First-principles data

formula & space group & lab value & method & result \\
\hline
orthorhombic As3 Ge3 K1(001) & Pnma & - & r²SCAN & ionization energy 3.33 eV \\
tetragonal Au1 In2 Mg4 & I4/mmm & - & r2SCAN+rVV10 & bulk modulus 53 GPa \\
kotoite-type manganese orthoborate & - & density = 3.98 g/cm³ (jimboite) & r2SCAN+U & density 4.07 g/cm³; energy above competing phases -12 meV/atom \\
monoclinic Mo1 Nb5(110) & C2/m & - & r²SCAN & surface energy 2.64 J/m2 \\
orthorhombic As1 Au1 K2(100) & Cmcm & - & r²SCAN & adsorption energy of H by r2SCAN 0.80 eV; adsorption energy of O by r2SCAN 0.27 eV; adsorption energy of H less that of O by r2SCAN 0.53 eV \\
α-cesium perrhenate & - & - & r²SCAN & volume 21.5 Å³/atom \\
trigonal Lu1 O3 Y1 & P3m1 & - & HSE & computed band gap 5.81 eV \\
cubic Hf1 W4 Zr1 & F$\bar{4}$3m & - & r²SCAN & volume 18.4 Å³/atom \\
B2 IrAl & Pm$\bar{3}$m & formation enthalpy = -185.5 kJ/mol (powder, direct synthesis calorimetry) & r²SCAN & formation energy -1.04 eV/atom \\
Fe2MnSi & Fm-3m & - & r²SCAN & gain of a non-collinear order over the lowest collinear one 0.0 meV per magnetic atom; gain of a non-collinear order with the crystal held 0.0 meV per magnetic atom; gain of a non-coplanar order over the lowest flat or collinear one 0.0 meV per magnetic atom; gain of the lowest order found, collinear or not, over the try's own 0.0 meV per magnetic atom; net moment per magnetic atom with spins free to turn 0.00 μB; magnetisation with spins free to turn 0.00 T \\
monoclinic Ag2 O4 Si1 Zn1 & Pc & - & r²SCAN & electronic permittivity by r2SCAN 4.04 \\
triclinic Ce1 Hf3 O8 & P1 & - & r²SCAN & density 9.43 g/cm³; energy above competing phases 56 meV/atom; cohesive energy 7.54 eV/atom \\